Simulation summary

Calculations on Ta2Ag (P-3m1) (on the lattice of Mo2Ag) with DFT (PBEsol) yield an electronic density of states near the Fermi level (within about 0.2 eV) of 0.944 states/eV per atom, an average vF of 3.701 10⁵ m/s, a free-carrier plasma energy averaged over all directions of 6.212 eV, a Drude plasma frequency for light polarized in the basal plane of 5.047 eV, a bare c-axis plasma frequency ωp,c of 8.052 eV and a directionally averaged resistivity–mean free path product of 7.455 10⁻¹⁶ Ω m². With DFT (LDA), we obtain for AlBN2 (P-4m2) a volume per atom of 7.9 A^3/atom. In experiments on unstrained Al (Fm-3m), the plasma energy is 12.5 eV (Drude fit to optical data), the plasma energy is 14.9 eV and the product of resistivity and mean free path is 7.6 10⁻¹⁶ Ω m² (single crystal, by Fuchs' model, residual resistivity against thickness). With PBE+D4, we obtain for Al (Fm-3m) (-1.5% biaxial strain in the (001) plane) an electronic density of states near the Fermi level (within about 0.2 eV) of 0.372 states/eV per atom, an average vF of 14.90 10⁵ m/s, a free-carrier plasma energy averaged over all directions of 12.38 eV, a Drude plasma frequency for light polarized in the basal plane of 12.27 eV, a bare c-axis plasma frequency ωp,c of 12.59 eV and a directionally averaged resistivity–mean free path product of 5.131 10⁻¹⁶ Ω m². With rev-vdW-DF2, we obtain for ordered Sc0.5In0.5N (P3m1) a lowest optical phonon frequency at Γ (imaginary shown as negative) of 117.2 cm-1. With GLLB-SC, we obtain for cadmium lead fluoride (CdPbF4) (P4/mmm) (remark: doubtful) a directionally averaged hole effective mass (harmonic mean) of 3.062 m_e. Calculations on calcium zinc oxide (CaZnO2) (I4_1/amd) with DFT (r2SCAN) yield a CBM effective mass of 0.35 m_e. Calculations on sodium platinum hydride (Na2PtH4) (I4/mmm) with DFT (PBEsol) yield a K0 of 25 GPa. Calculations on ordered GaSb0.5P0.5 (P-4m2) with PBE0 yield a calculated E_gap of 1.53 eV. Calculations on WNb intermetallic (Pm-3m) (on the lattice of WMo) with PW91 yield an electronic density of states near the Fermi level (within about 0.2 eV) of 0.533 states/eV per atom and an average vF of 8.960 10⁵ m/s. Calculations on tungsten aluminum nitride (WAlN2) (P3m1) with r2SCAN+rVV10+SOC yield an E_f of -0.77 eV per atom. With DFT (r2SCAN), we obtain for hafnium tungsten carbide (HfWC2) (P-3m1) (on the lattice of HfTaC2) an electronic density of states near the Fermi level (within about 0.2 eV) of 0.361 states/eV per atom, an average vF of 3.843 10⁵ m/s, a free-carrier plasma energy averaged over all directions of 3.587 eV, a Drude plasma frequency for light polarized in the basal plane of 3.704 eV, a bare c-axis plasma frequency ωp,c of 3.339 eV and a directionally averaged resistivity–mean free path product of 15.78 10⁻¹⁶ Ω m². When ScN (Fm-3m) is measured, the volume is 11.46 Å³/atom (diffraction). Calculations on B1 scandium(III) nitride with PET-OMat-S (machine-learned potential) yield a volume per atom of 11.5 A^3/atom.